First-principles data

| crystal | symmetry | method | static dielectric constant ε<sub>0</sub> | expt. |
|---|---|---|---|---|
| NaBeP | P4/nmm | r²SCAN | 11.9 | - |
| KY(SO<sub>4</sub>)<sub>2</sub> | C2 | r²SCAN | 6.6 | - |
| BaPa<sub>2</sub>O<sub>6</sub> | P-3m1 | r²SCAN | 20.8 | - |
| KN<sub>3</sub> | C2/m | r²SCAN | 5.8 | KN3 (I4/mcm): static permittivity = 6.9 |
| SnCl2 | P21/c | r2SCAN+rVV10 | 17.2 | - |
| BSF | P3m1 | r2SCAN+rVV10 | 5.1 | - |
| CoBC<sub>4</sub>N<sub>4</sub> | C2/c | r²SCAN | 18.4 | - |
| CaLu<sub>2</sub>O<sub>4</sub> | Cmcm | GGA-PBEsol | 22.4 | - |
| GeCl4 | P21/c | r2SCAN+D4 | 3.2 | - |
| BeCN<sub>2</sub> | R3m | r2SCAN+rVV10 | 6.4 | - |
| AgBrCl | C2/m | r2SCAN+rVV10 | 12.8 | - |
| Pb<sub>3</sub>(CO<sub>3</sub>)<sub>2</sub>F<sub>2</sub> | C2 | r2SCAN+rVV10 | 24.8 | - |
| alpha-NaAlO<sub>2</sub> | - | r²SCAN | 7.9 | - |
| PdGeF<sub>8</sub> | C2 | r²SCAN | 6.4 | - |
| HfSiO<sub>4</sub> | I4<sub>1</sub>/amd | r²SCAN | 11.5 | static permittivity = 9.71 (powder, LCR meter at 1 MHz) |
| Be3H4ClF | P1 | HSE | 3.6 | - |
| ScC<sub>2</sub>O<sub>4</sub>Br<sub>3</sub> | C2/m | r2SCAN+rVV10 | 4.7 | - |
| RbKO | P-43m | r²SCAN | 8.8 | - |
| MnTiO<sub>3</sub>-II | - | PBE+U | 30.2 | MnTiO3 (R-3): static permittivity = 20.4 (ceramic, microwave frequency) |
| AlOCl | Pmmn | HSE06+D3 | 6.3 | - |
| RbAcS2 | P63/mmc | HSE | 11.0 | - |
| Mn<sub>2</sub>F<sub>5</sub> | C2/m | PBEsol+U | 7.0 | - |
| BeCo<sub>2</sub>O<sub>4</sub> | Fd-3m | r²SCAN | 10.0 | - |
| As<sub>8</sub>P<sub>8</sub>Te<sub>4</sub> | P-1 | r²SCAN | 8.3 | - |
| BeSiO<sub>3</sub> | Aem2 | HSE | 5.0 | - |
| Cs<sub>2</sub>MgFe(CN)<sub>6</sub> | Fm-3m | r2SCAN+rVV10 | 7.9 | - |